According to HISS+SOC, MgCd<sub>2</sub>HgTe<sub>4</sub> (space group P3m1, no. 156) has a calculated direct gap E<sub>g</sub>,dir of 1.164 eV and a directionally averaged hole effective mass (harmonic mean) of 0.187 m₀.
According to r2SCAN+D3(BJ)-ATM, Ga4GeO4 (space group I-4) has a calculated direct gap E<sub>g</sub>,dir of 1.464 eV.
At the HSE level, Ga2SSe2 (space group Imm2) (+2% biaxial strain in the (001) plane, other dimensions held) shows a calculated direct gap E<sub>g</sub>,dir of 2.387 eV.
When unstrained InSe (P63/mmc) is measured, the band gap is 1.28 eV. At the RS-DDH level, β-InSe (-1% axial strain in the [11-20] direction) shows a calculated direct gap E<sub>g</sub>,dir of 1.347 eV.
According to DD-r2SCANH, MgCd<sub>2</sub>HgSe<sub>4</sub> (space group I-42m, no. 121) ((001)-plane biaxial strain: -1.2%) has a calculated direct gap E<sub>g</sub>,dir of 1.911 eV.
At the DFT-LDA level, Zr<sub>3</sub>SeS<sub>5</sub> (space group R3, no. 146) ((0001)-plane biaxial strain: +0.5%) shows a calculated direct gap E<sub>g</sub>,dir of 1.228 eV.
According to r²SCAN, pyrochlore Lu<sub>2</sub>Ti<sub>2</sub>O<sub>7</sub> (at a pressure of 4.5 GPa) has a calculated direct gap E<sub>g</sub>,dir of 3.137 eV.
At the HSE level, Zn<sub>3</sub>S<sub>2</sub>Se (space group I-4m2, no. 119) ((100)-plane biaxial strain: -1.5%) shows a calculated direct gap E<sub>g</sub>,dir of 2.951 eV.